Experimentally, Sm2Ti2O5S2 (I4/mmm) has a band gap of 2.0 eV. Calculations on Sm2Ti2O5S2 (space group I4/mmm) with HSE06+D3 (remark: 4f levels left out) yield a calculated energy gap of 1.99 eV.
Calculations on inverse spinel CuFe2O4 (space group Imma) with PBE+D3 (remark: D3 may have made this false) yield a volume per atom of 10.4 Å^3/atom.
Experimentally, Cu3NbS4 (P-43m) has a volume of 20.80 Å³/atom (294 K, diffraction). With AM05, we obtain for sulvanite Cu3NbS4 a volume per atom of 20.2 Å^3/atom.
Calculations on K2Ca(CO3)2 (space group R-3m) with DFT-PBEsol yield a G_iso of 23.1 GPa, a polycrystalline Young's modulus E of 59.7 GPa, an aggregate Poisson's ratio of 0.295, a C11 of 120 GPa, a C12 of 38.2 GPa and a C13 of 28.3 GPa.
Experimentally, As2S3 (P21/c) has a = 4.263, b = 9.606, c = 12.184 Å (monoclinic alpha (orpiment), 300 K, P21/c setting, synchrotron powder XRD, on the paper's own axes). With r2SCANh, we obtain for orpiment (As2S3) a cell parameter a of 4.507 angstrom, a cell length b of 10.114 angstrom, a lattice parameter c of 12.161 angstrom and a β angle of 111.32 deg.
Experiment gives Ga5O12Y3 (Ia-3d) a volume of 11.55 Å³/atom (diffraction). With r2SCAN+D4, we obtain for YGG (Ga5O12Y3) a volume per atom of 11.5 Å^3/atom.
In experiments on Cu2MgS4Si (Pmn21), the band gap is 3.2 eV (orthorhombic). With r2SCAN with independent particles and HSE06's gap, where absorption reaches 1 per μm, we obtain for wurtz-stannite Cu2MgS4Si (single point on the r2SCAN geometry) a calculated opt. band gap of 3.32 eV.
As measured, Fe2P (P-62m) has a bulk modulus of 165 GPa (powder). Calculations on Fe2P (space group P-62m) with DFT-PBEsol yield a bulk modulus B0 of 237 GPa.
Measurements on Ag3O4V (C2/c) find a volume of 14.58 Å³/atom (100 K, diffraction). With rVV10, we obtain for α-Ag3O4V a volume per atom of 14.9 Å^3/atom.
Experiment gives InLa4S9Sb (P41212) an optical gap of 2.07 eV. With HSE06+D3, we obtain for InLa4S9Sb (space group #92) a calculated Eg^dir of 3.13 eV.
With B3LYP, we obtain for AgPd(IO3)3 (space group P-1) (remark: it relaxed far from the starting structure) a cell parameter a of 7.710 angstrom, a cell length b of 8.814 angstrom, a lattice parameter c of 8.437 angstrom, an interaxial angle alpha of 65.02 deg, a β angle of 80.63 deg and a unit-cell parameter γ of 87.03 deg.
Experiment gives Sr2YTaO6 (P21/c) an optical gap of 4.7 eV (at room temperature, from the onset of optical absorption). Calculations on Sr2YTaO6 (space group P21/c) with r2SCAN+D4 yield a calculated energy gap of 4.44 eV.
In the lab, INa (Fm-3m) shows a formation enthalpy of -69.28 kcal/mol, or -1.502 eV/atom (291 K). With RPA, we obtain for NaCl-type INa (geometry: r2SCAN-rVV10) an E_form of -1.55 eV/atom.
Calculations on LuNaS2 (space group #166) with HSE06+D3 yield a calculated energy gap of 3.13 eV.
Calculations on CsCu2I3 (space group #63) with DFT-PBE yield an E_form of -0.63 eV/atom.
In experiments on CaH2O2 (P-3m1), the C33 is 33.6 GPa (portlandite, single crystal, Brillouin spectroscopy), the C44 is 12 GPa (portlandite, single crystal, Brillouin spectroscopy) and the C66 is 36.3 GPa (single crystal, Brillouin scattering). With SCAN, we obtain for CaH2O2 (space group #164) a C33 of 57.3 GPa, a C44 of 28.3 GPa and a C66 of 43.6 GPa.